Simulation summary

Task: estimate the r2SCAN + spin-orbit coupling result for holes in the valence band of Ba3In2P4 (barium indium phosphide) (space group C2/c, no. 15).
Answer: thermopower at 900 K for a doping level of 1e+18 cm⁻³ 630 uV/K, thermopower at 900 K for a doping level of 1e+19 cm⁻³ 434 uV/K, thermopower at 900 K for a doping level of 1e+20 cm⁻³ 247 uV/K and thermopower at 900 K for a doping level of 1e+21 cm⁻³ 109 uV/K

Task: estimate the r2SCAN+rVV10 result for InAlSb2 (space group P-4m2).
Answer: percent change in lattice parameter a per 1% change in volume 0.33 and percentage lattice strain Δc/c at 1% volume dilatation 0.33

Q: What does r2SCAN+rVV10 give for K4ZnP2 (potassium zinc phosphide) (space group R-3m, no. 166) (at 300 K)?
A: The cutoff frequency for 50% of the phonon heat transport is 39 cm⁻¹ and the cutoff frequency for 90% of the phonon heat transport is 91 cm⁻¹.

Task: estimate the DFT-r2SCAN result for Al2S3SeZn (space group P1, no. 1).
Answer: Fröhlich α (electrons) 0.812, conduction-band polaron binding energy 37 meV, polaron-renormalized electron effective mass 0.43 m₀, hole Fröhlich coupling constant 1.65, hole-polaron binding energy Eb 75 meV and polaron mass for holes 1.9 m₀

Task: estimate the r2SCAN + spin-orbit coupling result for In2SSe2 (space group C2/m, no. 12).
Answer: S (undoped, 900 K) -519 uV/K

Q: What does r2SCAN+rVV10 give for CoTe2 (space group P-3m1)?
A: The upper limit of the phonon spectrum is 247 cm⁻¹, the average phonon wavenumber is 143 cm⁻¹, the Debye characteristic temperature from the first moment of the phonon spectrum is 274 K, the width of the largest phonon bandgap is 50 cm⁻¹, the zero-point energy (ZPE) is 26.5 meV per atom and the constant-volume specific heat capacity at 298 K is 0.227 J/(g K).
Experimentally, CoTe2 (Pnnm) has a Debye temperature of 273 K (from heat capacity below 7 K, on a single crystal).

Task: estimate the r2SCAN+rVV10 result for Se (space group P3221) (remark: has imaginary modes).
Answer: most negative phonon frequency -13 cm⁻¹ and upper limit of the phonon spectrum 276 cm⁻¹

Task: estimate the HSE06 + spin-orbit coupling result for free carriers (electrons) in NaBa4Bi3O12 (sodium barium bismuth oxide) (space group Im-3m, no. 229).
Answer: thermopower at 900 K for a doping level of 1e+18 cm⁻³ -498 uV/K, thermopower at 900 K for a doping level of 1e+19 cm⁻³ -303 uV/K and thermopower at 900 K for a doping level of 1e+20 cm⁻³ -130 uV/K

Task: estimate the r2SCAN+rVV10 result for AsBa2Ca2OSb (space group I4mm, no. 107) (at 300 K).
Answer: median mean free path (MFP) of heat-conducting phonons 42 nm, median phonon group velocity (heat-carrying modes) 2.3 km s⁻¹ and median lifetime of heat-carrying phonons 16 ps

Task: estimate the r2SCAN+U result for Na4Ni7O24P6 (space group Cm, no. 8).
Answer: Ps 15.6 μC/cm², ferroelectric switching barrier (upper bound) 6.6 meV per atom, upper bound on the polar well depth 6.6 meV per atom, upper bound on the ideal switching field 9.9 MV/cm and E_nonpolar − E_polar 6.6 meV per atom

Q: What does r2SCAN+rVV10 give for gamma-InSe (space group R3m, no. 160)?
A: The S11 + S12 at 0 K is 11.8 1/TPa, the elastic compliance S13 at 0 K is -4.62 1/TPa and the elastic compliance S33 at 0 K is 35.5 1/TPa.

Q: What does r2SCAN + spin-orbit coupling give for electrons in WO3 (space group Pm-3m) (remark: The undoped crystal's own electrons and holes change the coefficient by 10 μV/K or more up to 10¹⁹ per cm³ at 900 K, and the second set's often at heavier doping and lower temperature too. Those values hang on the gap, and on giving electrons and holes the same relaxation time. r2SCAN usually makes a gap too narrow. HSE06 gives these bands a gap of 1.51 eV)?
A: The highest power factor normalised by the relaxation time at room temperature is 23 ×10¹⁰ W/(m K² s), the highest power factor normalised by the relaxation time at 600 K is 61 ×10¹⁰ W/(m K² s) and the highest power factor normalised by the relaxation time at 900 K is 98 ×10¹⁰ W/(m K² s).